{"formula": "WTi", "sg": "Pm-3m", "case": "under biaxial strain of -1% in the (001) plane", "xc": "PET-OMAD-S (machine-learned potential)", "volume [Å³ per atom]": 15}
{"formula": "rock-salt indium nitride", "sg": "Fm-3m", "xc": "DFT (PBEsol)", "volume [Å³ per atom]": 13, "experiment": "InN (P63mc): volume = 15.39 Å³/atom (diffraction)"}
{"formula": "Fe3MnB4", "sg": "Pm", "xc": "DFT (PBE)", "net magnetic moment [μB per atom]": 0.7}
{"formula": "Li2ZnCoF7", "sg": "Imma", "xc": "PBE+U", "lattice constant a [Å]": 7.455, "lattice constant b [Å]": 10.27, "lattice constant c [Å]": 6.826}
{"formula": "In6P5As", "sg": "C222", "case": "under biaxial strain of -2.4% in the (001) plane", "xc": "HSE06@PBE", "calculated smallest direct gap [eV]": 1.084}
{"formula": "B2 ScZn", "xc": "DFT (PBE)", "density [g/cm³]": 4.857, "mean distance to the nearest neighbour [Å]": 2.905, "lattice constant a [Å]": 3.354, "mean distance from the Sc site to its 8 nearest neighbours [Å]": 2.905, "experiment": "a = 3.35 Å (diffraction)"}
{"formula": "HfTa4W2C7", "sg": "R3m", "case": "+1.5% biaxial strain in the (0001) plane", "xc": "DFT (PBEsol)", "density of states within about 0.4 eV of the Fermi level [states/eV per atom]": 0.345, "energy relative to the unstrained cell [meV/atom]": 8.674, "mean in-plane stress, positive in tension [GPa]": 8.629}
{"formula": "PtMnGeSi", "sg": "P2_1", "xc": "DFT (r2SCAN)", "density of states within about 0.2 eV of the Fermi level [states/eV per atom]": 0.420, "spin polarisation near the Fermi level [%]": -23.92, "largest spin moment on one atom [μB]": 2.605}
{"formula": "Ir3Pt2CoFe2", "sg": "Pmm2", "case": "under biaxial strain of -1% in the (010) plane", "xc": "DFT (PBEsol)", "lattice constant a [Å]": 3.674, "lattice constant b [Å]": 3.839, "lattice constant c [Å]": 7.450, "density [g/cm³]": 17.98, "mean distance to the nearest neighbour [Å]": 2.587, "shortest distance from Fe to its first shell of neighbours [Å]": 2.556}
{"formula": "Ga2SiO5", "sg": "Pnnm", "xc": "r²SCAN+D3(BJ)", "remark": "doubtful", "hole mass (harmonic mean over directions) [m_e]": 4.457}
{"formula": "α-tin", "sg": "Fd-3m", "xc": "LAK", "volume [Å³ per atom]": 38, "experiment": "volume = 34.19 Å³/atom (diffraction)"}
{"formula": "WN (tungsten mononitride)", "sg": "P6_3/mmc", "xc": "PET-OMat-S (machine-learned potential)", "shear modulus (Hill average) [GPa]": 129.1, "Young's modulus (Hill average) [GPa]": 348.2, "energy relative to the wurtzite structure [meV/atom]": 187.5, "Poisson's ratio (Hill average)": 0.348, "longitudinal speed of sound in a polycrystal [km/s]": 5.888, "transverse speed of sound in a polycrystal [km/s]": 2.841, "experiment": "WN (phase not stated): Young's modulus = 390 GPa (single crystal)"}
{"formula": "BaTe3", "sg": "P-421m", "xc": "DFT (r2SCAN)", "remark": "doubtful: it includes the strain energy of another functional's geometry", "formation energy [eV per atom]": -1.0}
{"formula": "NbTi4N5", "sg": "C2/m", "xc": "DFT (PBE)", "density of states within about 0.2 eV of the Fermi level [states/eV per atom]": 0.433}
{"formula": "NiCo3GeSi3", "sg": "R3", "case": "under biaxial strain of +2% in the (0001) plane", "xc": "revTPSS", "density of states within about 0.2 eV of the Fermi level [states/eV per atom]": 0.393}
{"formula": "PbCaTi2O6", "sg": "I-42m", "xc": "PW91", "calculated band gap [eV]": 1.8}
{"formula": "Ti5ZrN6", "sg": "C2/m", "xc": "DFT (PBE)", "shortest distance from N to its first shell of neighbours [Å]": 2.099, "longest distance from N to its first shell of neighbours [Å]": 2.224}
{"formula": "NbRuSr2O6", "sg": "I4/m", "case": "under biaxial strain of +0.8% in the (001) plane", "xc": "DFT (r2SCAN)", "net magnetic moment [μB per atom]": 0.1}
{"formula": "AlBN2", "sg": "Cm", "xc": "PET-OMAD-S (machine-learned potential)", "volume [Å³ per atom]": 9}
{"formula": "CoFePBr", "case": "sheet", "xc": "DFT (LDA)", "remark": "doubtful", "work function [eV]": 5.0}
{"formula": "WSnO5", "sg": "Pmn2_1", "case": "uniaxial [001] strain of -1.2%", "xc": "DFT (PBEsol)", "remark": "doubtful", "hole mass (harmonic mean over directions) [m_e]": 2.534}
{"formula": "In2Si2O7 (indium disilicate)", "sg": "C2/m", "case": "5 GPa", "xc": "DFT (PBEsol)", "mean electron effective mass [electron masses]": 0.35}
{"formula": "CaFe2PbO6", "sg": "P4/mmm", "xc": "DFT (PBE)", "formation energy [eV per atom]": -1.6}
{"formula": "MgHfSi2O7", "sg": "C2", "case": "+3% uniaxial strain along [010]", "xc": "DFT (PBE)", "remark": "doubtful", "hole mass (harmonic mean over directions) [m_e]": 2.706}